Computed values

formula & symmetry & system & observed & method & remark & result \\
\hline
TaMoS3Te & P2/m & - & - & rVV10 & - & mean density of states in a window of roughly ±0.4 eV centred on EF 0.510 states/eV per atom \\
Ti2ZrMoSe7Te & Pm & - & - & rev-vdW-DF2 & - & heat of formation -0.92 eV/atom \\
intermetallic HfCu2 & No. 191 & - & - & r2SCAN+rVV10 & - & volume per atom 14.6 Å^3/atom \\
galena (PbS) & Fm-3m & - & band gap = 0.41 eV (bulk) & HSE06 hybrid DFT & - & calculated largest energy gap near the Fermi level 0.829 eV; calculated electronic gap between occupied and empty levels 0.829 eV \\
scandium zirconium nitride (Sc3Zr2N4) & No. 166 & (10-11) facet, 11.0 Å film & - & r2SCAN meta-GGA & - & surface energy per unit area 2.68 J/m2 \\
intermetallic MnRh3Pt(0 1 0) surface & No. 11 & 7.6 Å film & - & r2SCAN meta-GGA & not the ground state; doubtful & surface energy per unit area 2.31 J/m2 \\
strontium titanium platinum oxide (Sr2TiPtO6) & No. 87 & (1 0 0) facet, 11.0 Å film & - & HSE06 hybrid DFT & - & electron affinity χ 4.33 eV \\
PZT 75/25 (Pb4Zr3TiO12) & No. 8 & - & - & DFT (PBEsol) & - & Voigt–Reuss–Hill shear modulus 44.59 GPa; Young's modulus E in the Hill approximation 119.5 GPa; Poisson's ratio (Voigt–Reuss–Hill average) 0.340 \\
barium hafnium nitride (BaHfN2) & No. 129 & In_Hf defect, 1 in 8 & - & r2SCAN meta-GGA & - & a 4.137 Å; lattice parameter c 8.404 Å; mean dopant-site bond length (CN = 5) 2.266 Å; change in average atomic volume 0.389 % \\
Mn2CoNi & I-4m2 & (100) surface, 5.2 Å film & - & r2SCAN meta-GGA & doubtful & surface energy per unit area 1.81 J/m2 \\
K2MgC2O6 & No. 166 & neutral H_i defect, 33-atom cell & - & r2SCAN meta-GGA & - & total spin magnetic moment of the cell 1 μ_B; maximum spin magnetic moment on a single atom 0.358 μ_B \\
Al & P4132 & (001) surface, 6.9 Å film & Al (Fm-3m): mean surface energy = 1.08 J/m² (solid at melting point) & CHGNet 0.3.0 (machine-learned potential) & - & surface energy per unit area 0.51 J/m2 \\
ruthenium boride (Ru2B3) & No. 194 & O_B defect (6-fold site), 1 in 24 & - & HSE06 hybrid DFT & - & substitution energy 3.29 eV \\
SnGe3S2Se2 & No. 160 & - & - & DFT (PBEsol) & - & Voigt–Reuss–Hill shear modulus 30.83 GPa; Young's modulus E in the Hill approximation 76.47 GPa; C11 111.4 GPa; C12 25.15 GPa; C13 32.67 GPa; C33 56.65 GPa \\
hafnium zirconium gold nitride (HfZr2AuN) & No. 123 & - & - & r2SCAN meta-GGA & - & mass per unit volume 10.95 g/cm^3; nearest-neighbor distance averaged over all atoms 2.391 Å; average distance from Hf to its 2 nearest neighbors 2.194 Å; average distance from Zr to its 2 nearest neighbors 2.223 Å \\
picotpaulite (Fe2TlS3) & - & neutral Va_S defect (4-fold site), 24-atom cell & - & HSE06 hybrid DFT & doubtful: the cells may be in different spin or electronic states, so their differences needn't come from the stated change & total spin magnetic moment of the cell 30 μ_B \\
Cd2Mn3O8 & C2/m & - & volume = 11.22 Å³/atom (diffraction) & r2SCAN meta-GGA & not the ground state & volume per atom 11.2 Å^3/atom \\
titanium niobium carbide (TiNb4C4) & No. 87 & (0 0 1) facet, 4.4 Å film & - & DFT (PBEsol) & - & calculated band gap Eg 0.00 eV \\
magnesium lanthanum zinc silicide (MgLa2Zn4Si3) & No. 115 & - & - & r2SCAN+SOC & - & mean density of states in a window of roughly ±0.4 eV centred on EF 0.297 states/eV per atom \\
USi3 & Pm-3m & (111) surface, 11.5 Å film & bulk USi3 (Pm-3m): band gap = 0 eV (a metal, no gap) & r2SCAN+rVV10 & - & calculated band gap Eg 0.00 eV \\
ScIn2CrO6 & R3 & Mg substituting for Cr, 1 in 4 & - & r2SCAN meta-GGA & - & a 5.330 Å; lattice parameter c 14.18 Å; mean dopant-site bond length (CN = 6) 2.095 Å; change in average atomic volume 0.080 % \\
CsClF2 & No. 58 & neutral Va_F defect, 32-atom cell & - & evGW0@r2SCAN & - & calculated electronic gap between occupied and empty levels 6.413 eV \\
intermetallic TiMo2Al(1 1 0) surface & No. 216 & 6.6 Å film & - & vdW-DF-cx & - & WF 4.24 eV \\
CuPS3 & No. 136 & - & band gap = 2.2 eV (298 K, UV-vis diffuse reflectance) & HSE03 & - & calculated largest energy gap near the Fermi level 2.126 eV; calculated electronic gap between occupied and empty levels 2.126 eV \\
Cs2PdHgCl6 & I4/mmm & - & - & HSE03 & - & calculated smallest direct gap 2.767 eV \\
molybdenum nickel arsenide (MoNiAs) & No. 189 & (10-10) facet, 10.3 Å film & - & HSE06 hybrid DFT & - & WF 4.20 eV \\
SrAsH(1 1 0) surface & No. 11 & 6.3 Å film & - & r2SCAN meta-GGA & - & electron affinity χ 2.28 eV \\
radium lutetium molybdenum oxide (Ra2LuMoO6) & No. 225 & neutral Lu_Ra defect, 40-atom cell & - & r2SCAN+SOC & - & mean density of states in a window of roughly ±0.4 eV centred on EF 0.473 states/eV per atom \\
W3Se2Te4 & P-6m2 & I substituting for Se, 1 in 8 & - & MS-B86bl & doubtful: it includes the strain energy of another functional's geometry & substitution energy 2.06 eV \\
scandium indium bismuth nitride (Sc4InBiN2) & No. 187 & neutral Va_Sc defect (site 1 of 2), 32-atom cell, from the pure elements & - & r2SCAN+SOC & doubtful: it includes the strain energy of another functional's geometry & E_form 2.18 eV \\
tungsten titanium oxide (WTiO4) & No. 4 & - & - & DFT (PBEsol) & without LO-TO splitting & highest optical phonon frequency at Γ 714 cm-1 \\
intermetallic NbRu2Al(1 1 0) surface & No. 123 & 8.7 Å film & - & r2SCAN meta-GGA & - & mean density of states in a window of roughly ±0.2 eV centred on EF 0.495 states/eV per atom \\